Computed values

We ran r2SCAN meta-GGA on RuIrCuZn [F-43m] (remark: doubtful: the average over energy may be far from the value at the Fermi level itself, and can even change the other way) and found that its near-Fermi-level density of states (DOS, window half-width ≈ 0.2 eV) is 0.884 states/eV per atom. We ran DFT (PBEsol) on LuScC3N6 [Cm] and found that its cell volume per atom is 11 Å³ per atom. We ran PBE0@PBE on Ta2NbSbO10 [Pm] and found that its computed band gap Eg is 4.3 eV. When Pb4Hg2Se3Te3 [Cm] (under an applied pressure of 1.5 GPa) is calculated with DFT (PBEsol), the near-Fermi-level density of states (DOS, window half-width ≈ 0.4 eV) is 0.258 states/eV per atom. We ran revTPSS on GeSi11 [P31m] and found that its hole effective mass (harmonic mean over directions) is 0.259 m_e. When MoPdPt [Cmmm] is calculated with HSE06 hybrid DFT, the B0 is 250 GPa. We ran DFT (PBEsol) on CsInZnF6 [P312] and found that its B0 is 32 GPa. We ran r2SCAN meta-GGA on GaAl3P3As [Pm] and found that its cell volume per atom is 21 Å³ per atom. When C6H2I4 [P21/c] is calculated with rVV10 (remark: without LO-TO splitting), the top zone-centre optical mode is 3090 cm^-1. We ran DFT (PBEsol) on HfTi3MoC5 [R3m] and found that its heat of formation is -0.8 eV/atom. When Sn3As4 [P-43m] (under an applied pressure of 1 GPa) is calculated with B3PW91, the computed band gap Eg is 1.6 eV. We ran PET-OMat-S (machine-learned potential) on CoPtCuAl5 [P4mm] (remark: without LO-TO splitting) and found that its top zone-centre optical mode is 378 cm^-1. When SrNiGa3 [I4mm] is calculated with PET-OMat-S (machine-learned potential), the c44 is 30.90 GPa, the Poisson's ratio (Voigt–Reuss–Hill average) is 0.306, the longitudinal sound velocity vl (polycrystalline) is 4.040 km s⁻¹, the polycrystalline shear wave velocity is 2.135 km s⁻¹ and the Debye temperature derived from elastic moduli is 263.1 K. We ran MACE-MPA-0 (machine-learned potential) on YPt2B2 [Fddd] (remark: doubtful: it relaxed to a cell whose proportions differ from the given one's by over 8%) and found that its heat of formation is -0.6 eV/atom. We ran PET-MAD-S 1.6 (machine-learned potential) on SrMg2Sb2O8 [R-3] and found that its cell volume per atom is 13 Å³ per atom. When In2CS [I-42d] is calculated with PBEsol+D3, the frequency of the lowest Γ-point optical mode (negative values denote imaginary frequencies) is 66.76 cm^-1. We ran HSE06 hybrid DFT on RbSmO2 [R-3m] and found that its largest local magnetic moment (spin contribution) is 5.003 μ_B. When Mg6TiSe8 [Fm-3m] is calculated with DFT (PBEsol), the hole effective mass (harmonic mean over directions) is 0.423 m_e, the median energy of optical excitations is 4.402 eV, the polycrystalline shear modulus in the Voigt-Reuss-Hill approximation is 35.13 GPa, the Young's modulus (Voigt–Reuss–Hill average) is 87.30 GPa and the c11 is 108.8 GPa. We ran vdW-DF-C09 on Sn2Cd3STe4 [C2/m] (in the Sn2Ge3STe4 lattice) and found that its near-Fermi-level density of states (DOS, window half-width ≈ 0.2 eV) is 0.197 states/eV per atom. Experimentally, unstrained Si3N4 (P63/m) has a volume of 10.39 Å³/atom (200 K, diffraction). When γ-silicon nitride [Fd-3m] (+0.8% uniaxial strain parallel to [110]) is calculated with DFT (PBEsol), the cell volume per atom is 8 Å³ per atom. When Ta3SnSi [Cmmm] (in the Zr3SnSi lattice) is calculated with DFT (PBEsol) (remark: doubtful), the near-Fermi-level density of states (DOS, window half-width ≈ 0.2 eV) is 0.658 states/eV per atom. We ran DFT (PBEsol) on TiWMn4 [P-3m1] and found that its cell volume per atom is 12 Å³ per atom. We ran DFT (PBEsol) on β-brass (CuZn) [Pm-3m] ((111)-plane biaxial strain: -0.75%) and found that its frequency of the lowest Γ-point optical mode (negative values denote imaginary frequencies) is 206.8 cm^-1. When Mo2GaC [P-6m2] (+1.5% [1-100]/[11-20] shear strain) is calculated with MS0 (remark: doubtful: the average over energy may be far from the value at the Fermi level itself, and can even change the other way), the near-Fermi-level density of states (DOS, window half-width ≈ 0.2 eV) is 0.538 states/eV per atom. When Ba4Pt [Pm-3m] is calculated with DFT (PBEsol), the Poisson's ratio (Voigt–Reuss–Hill average) is 0.260, the longitudinal sound velocity vl (polycrystalline) is 2.612 km s⁻¹, the polycrystalline shear wave velocity is 1.488 km s⁻¹ and the Debye temperature derived from elastic moduli is 135.1 K. We ran MS-B86bl on BeZn3Se4 [P-43m] (+1.5% uniaxial strain along [001]) and found that its hole effective mass (harmonic mean over directions) is 0.356 m_e, its strain-induced change in total energy is 1.397 meV/atom and its stress along the uniaxial loading direction (positive for tension) is 1.348 GPa. When HfRhIn5 [P4/mmm] is calculated with HSE06 hybrid DFT, the B0 is 94 GPa. We ran PET-OMAD-S (machine-learned potential) on Sb3GaPAs3 [Cm] (remark: without LO-TO splitting) and found that its top zone-centre optical mode is 285 cm^-1. We ran HSE06 hybrid DFT on TaNiGa [Cmcm] and found that its near-Fermi-level density of states (DOS, window half-width ≈ 0.2 eV) is 0.259 states/eV per atom. We ran rev-vdW-DF2 on sulfur (S) [C2/c] and found that its hole effective mass (harmonic mean over directions) is 1.901 m_e. When Ba2Nb5O9 [P4/mmm] (+3% biaxial (001) strain at constant perpendicular cell length) is calculated with r2SCAN meta-GGA, the mean NN distance is 2.194 Å, the shortest bond length from Ba to its first coordination sphere is 2.901 Å and the longest center-to-vertex distance in the Ba coordination polyhedron is 3.046 Å. We ran r2SCAN meta-GGA on LaY2O4 [Cmcm] (+1.5% biaxial (001) strain at constant perpendicular cell length) and found that its computed band gap Eg is 0.0 eV.